{"compound": "rock-salt GaN", "space_group": "Fm-3m", "method": "HSE06", "volume per atom [Å^3/atom]": 9.3, "measured": "GaN (P63mc): volume 11.52 Å³/atom (diffraction)"}
{"compound": "Ra2MgH2O2", "space_group": "I4/mmm", "system": "K on Ra's site", "method": "the study of a defect (r2SCAN, against HSE06's band edges)", "dopant formation energy ΔEf at EF = E_VBM + Eg/2 [eV]": 1.94}
{"compound": "TiLiSiO4", "space_group": "P4122", "method": "HSE06", "maximum local magnetic moment [μB]": 0.65, "saturation magnetic polarisation Js [T]": 0.00, "lowest energy among non-FM spin configurations, referenced to FM [meV per magnetic atom]": -70}
{"compound": "ordered Mg0.5Zn0.5AlAsTe", "space_group": "P-421m", "method": "HSE06", "computed bandgap [eV]": 2.39}